Calculated properties

When VRu2Si [P4/mmm] is calculated with r²SCAN, the atomic volume is 12.8 Å³ per atom.
We ran r²SCAN on Cs1 Rb1 S1 [#194] and found that its atomic volume is 35.5 Å³ per atom.
When ordered Mg0.2Cd0.2Zn0.6S [#160] (-1% axial strain in the [1-100] direction) is calculated with r²SCAN, the strain energy is 0.492 meV/atom and the applied uniaxial stress (σ > 0 for tension) is -0.737 GPa.
When Al1 Mg2 Na1 S4 [#121] (biaxially strained by -1.2% in the (100) plane) is calculated with HSE06+BSE, the index of refraction at 589 nm (excitons included) is 2.248.
When TiN (titanium nitride) [#194] is calculated with r²SCAN, the volumetric mass density is 5.234 g cm⁻³, the avg. NN distance rNN is 2.143 Å, the unit-cell parameter a is 2.970 Å, the c-axis length is 5.138 Å and the average distance from the Ti site to its 6 nearest neighbors is 2.143 Å. Experiment gives TiN (Fm-3m) a density of 5.3 g/cm³ (listed as bulk density).
We ran MACE-MPA-0 (machine-learned potential) on Cl3 Na1 Zn1 [#148] and found that its GH is 7.93 GPa, its Young's modulus E in the Hill approximation is 21.78 GPa, its elastic stiffness coefficient c11 is 49.44 GPa, its elastic stiffness coefficient c12 is 27.24 GPa, its elastic stiffness coefficient c13 is 16.76 GPa and its elastic stiffness coefficient c33 is 41.84 GPa.
We ran r2SCAN+D3(BJ) on 2H β-gallium selenide (biaxially strained by +1% in the (10-10) plane) (remark: without LO-TO splitting) and found that its highest optical phonon frequency at Γ is 308 cm^-1. In the lab, unstrained GaSe (hexagonal layered (beta), P63/mmc) shows a highest zone-centre phonon of 306.4 cm⁻¹ (single crystal, Raman scattering).
We ran HSE on Ga1 Mn1 V1 [#107] and found that its enthalpy of formation is 0.30 eV per atom.
We ran r²SCAN on CuAu5Ga2 [I4/mmm] and found that its volumetric mass density is 15.01 g cm⁻³, its avg. NN distance rNN is 2.774 Å, its unit-cell parameter a is 6.367 Å, its c-axis length is 6.486 Å, its average distance between Cu and its 12 nearest neighbours is 2.911 Å and its average distance between Au and its 12 nearest neighbours is 2.911 Å.
We ran rev-vdW-DF2 on TaSe2 (tantalum diselenide) [#166] (remark: without LO-TO splitting) and found that its highest optical phonon frequency at Γ is 261 cm^-1.
We ran vdW-DF-cx on Cu2 Mg1 O3 [#59] (remark: doubtful: it includes the strain energy of another functional's geometry) and found that its enthalpy of formation is -1.38 eV per atom.
When Al1 Na1 Po2 [#140] is calculated with r2SCAN+D3(BJ)-ATM, the average electron effective mass is 0.26 m₀.
When ordered Cs0.5K0.5HBr2 [#97] is calculated with LDA, the atomic volume is 28.1 Å³ per atom.
When ordered Hf0.25Zr0.75VGe [#107] is calculated with SOGGA, the atomic volume is 16.2 Å³ per atom.
When Be1 Mg1 Se2 [#122] is calculated with LDA, the enthalpy of formation is -0.99 eV per atom.
When Sr2Zn4InGaGe2 [Amm2] is calculated with PET-OMAD-S (machine-learned potential) (remark: without LO-TO splitting), the highest optical phonon frequency at Γ is 225 cm^-1.